Simulation summary

mBEEF gives FePbTeO6 in P-31m, trigonal a total magnetic moment per atom of 0.2 μ_B/atom.
rVV10 gives C26H34N4 in P-1, triclinic an average electron effective mass of 2.21 m0.
PBEsol predicts that Mg2Hg2BeZn3S8 in Pm, monoclinic has an average electron effective mass of 0.16 m0.
r2SCAN+D3(BJ) gives C4H10F4GeS2 in P2_1/c, monoclinic (pressure: 4.5 GPa) an average volume per atom of 8 Å³ per atom. As measured, C4H10F4GeS2 (P21/c) at ambient pressure has a volume of 10.28 Å³/atom (120 K, diffraction).
TM predicts that Sn3Te4 in C2/m, monoclinic (pressure: 4.5 GPa) has a density of states N(E) averaged over approximately E_F ± 0.2 eV of 0.301 states/eV per atom.
LDA predicts that Ba3Ni in Cmmm, orthorhombic has a density of states N(E) averaged over approximately E_F ± 0.2 eV of 0.811 states/eV per atom and a Fermi-surface average of v_F of 3.023 10⁵ m/s.
r2SCAN gives Pd5In in Cmmm, orthorhombic (sheared by +3.6% between the [010] and [100] axes) an average distance from each atom to its closest neighbor of 2.731 Å, a d_min(Pd–first shell) of 2.719 Å and a distance from palladium to the furthest atom in its first coordination sphere of 2.852 Å.
GW (G0W0 from r2SCAN) gives C10H16N2O8Pd in P1 (at 1.5 GPa) a calculated E_g of 5.4 eV.
HSE06 gives Na2O in R-3m, rhombohedral an average volume per atom of 17 Å³ per atom. Measurements on Na2O (Fm-3m) find a volume of 14.25 Å³/atom (diffraction).
PET-OMAD-S (machine-learned potential) predicts that La5Ge4 in C2/m, monoclinic has an E_form of -0.8 eV per atom.
HSE06 predicts that D03-ordered Fe3Al ([111] axis strained uniaxially by -1.2%) (remark: doubtful: the cells may be in different spin or electronic states, so their differences needn't come from the stated change) has a total magnetic moment per atom of 2.1 μ_B/atom. Measurements on unstrained Fe3Al (Fm-3m) find a saturation moment per atom of 1.3 μB.
r2SCAN predicts that LaZn2GaAl in Imm2, orthorhombic ((001)-plane biaxial strain: -0.5%) has a distance from aluminum to the furthest atom in its first coordination sphere of 2.605 Å and an out-of-plane strain ε_⊥ for the (001) orientation of 0.497 %.